Sc2Se2Te (R-3m, No. 166) by rev-vdW-DF2 → CBM effective mass 0.68 mₑ
Sb4Se3Te3 (Pm, No. 6), uniaxial strain ∥ [100]: -2% by PBE+D3(BJ) (remark: doubtful: the gap is so narrow that the bands may be inverted) → m_h* (harmonic average over directions) 0.250 mₑ
fluorite MgF2, uniaxial strain ∥ [110]: -2% by GGA-PBE (remark: without LO-TO splitting) → ω_max(Γ) 388 cm-1 [measured: unstrained MgF2 (P42/mnm): highest zone-centre phonon = 515 cm⁻¹ (polarized Raman scattering at room temperature)]
RuPt4 (I4/mmm, No. 139), +1.5% biaxial strain parallel to (001) by GGA-PBE → average in-plane stress (σ_xx + σ_yy)/2 (tensile > 0) 4.638 GPa
MoSSe (P-6m2, No. 187), +3% biaxial strain parallel to (0001) by GFN1-xTB (tight binding) (remark: doubtful: it relaxed to a cell whose proportions differ from the given one's by over 8%) → volume per atom 20.0 Å^3/atom
ScInN2 (P4/mmm), +0.5% uniaxial strain along [001] by PET-MAD-S 1.6 (machine-learned potential) → volume per atom 12.0 Å^3/atom
NbSiC2 (P3m1, No. 156), ordering with P3m1 symmetry, 12% of pairs unlike by PET-MAD-S 1.6 (machine-learned potential) → energy difference ΔE with respect to the P63mc ordered configuration -114.1 meV atom⁻¹
Ti3Ta2Al11 (P4mm), +1.2% uniaxial strain along [100] by GGA-PBEsol → volume per atom 15.7 Å^3/atom
MgZn4O5 (R3m, No. 160), (0001) in-plane biaxial strain of -2.25%, no out-of-plane cell relaxation by GGA-PBE → computed E_g^dir 1.014 eV [measured: Zn0.8Mg0.2O (alloy, Fm-3m): smallest direct gap = 4.73 eV (film, abstract says band gap)]
AuGaF4 (Cmmm, No. 65) by PBE+D3(BJ) → calculated density 6.212 g/cc, average nearest-neighbor distance ⟨d_NN⟩ 1.997 Å, unit-cell edge length a 7.664 Å, lattice parameter b 8.052 Å, lattice parameter c 2.969 Å, mean distance d_avg of the 6 nearest atoms from the Ga site 1.929 Å
Cu2ClF (P4/mmm, No. 123) by GGA-PBEsol → min. optical phonon freq. at Γ (imag. as negative) -98.59 cm-1
WMo3N4 (P2/m) by r²SCAN → near-Fermi-level density of states (DOS, window half-width ≈ 0.2 eV) 0.439 states/eV per atom
Y2GeSiO7 (Cm), -1.5% uniaxial strain along [001] by GGA-PBE → CBM effective mass 0.49 mₑ
HfZrSi2O8 (I-4m2, No. 119), -4.5% biaxial strain parallel to (110) by HSE06@PBE → computed bandgap energy 6.86 eV
Ga2Al3As5 (R3m, No. 160) by rSCAN → m_h* (harmonic average over directions) 0.211 mₑ
SiSn (F-43m), +2% uniaxial strain along [111] by GGA-PBE → unit-cell edge length a 6.096 Å, calculated density 4.306 g/cc, average nearest-neighbor distance ⟨d_NN⟩ 2.633 Å, shortest bond length from Si to its first coordination sphere 2.633 Å, first-shell Si bond distance (max.) 2.659 Å, average Poisson strain -0.325 %
Ta2VMoP4 (Pm, No. 6), uniaxial strain ∥ [010]: -2% by GGA-PBE → volume per atom 15.0 Å^3/atom
ZrSi3C2Ge2 (P3m1, No. 156) by MACE-MPA-0 (machine-learned potential) (remark: doubtful: it relaxed to a cell whose proportions differ from the given one's by over 8%) → volume per atom 15.4 Å^3/atom
Fe2Pt3Ni3 (P4mm), -2% biaxial strain in the (001) plane by GGA-PBEsol → strain perpendicular to the (001) plane 2.619 %
NbMoS2Se2 (P3m1, No. 156), -1.2% biaxial strain parallel to (0001) by LDA → near-Fermi-level density of states (DOS, window half-width ≈ 0.2 eV) 0.466 states/eV per atom
CoNi4Si10 (R-3m) by GGA-PBEsol → unit-cell edge length a 3.792 Å, lattice parameter c 46.46 Å, calculated density 4.948 g/cc, average nearest-neighbor distance ⟨d_NN⟩ 2.303 Å, shortest bond length from Si to its first coordination sphere 2.264 Å, first-shell Si bond distance (max.) 2.675 Å
Cd4SeTe3 (P3m1, No. 156), +1% biaxial strain parallel to (0001) by r²SCAN → strain perpendicular to the (0001) plane -0.779 %
Ba2ZrHfO6 (Fm-3m, No. 225) by GGA-PBEsol (remark: doubtful) → m_h* (harmonic average over directions) 1.210 mₑ
Hf2CoGeSi3 (Cmcm) by GGA-PBE → unit-cell edge length a 3.717 Å, lattice parameter b 32.21 Å, lattice parameter c 3.702 Å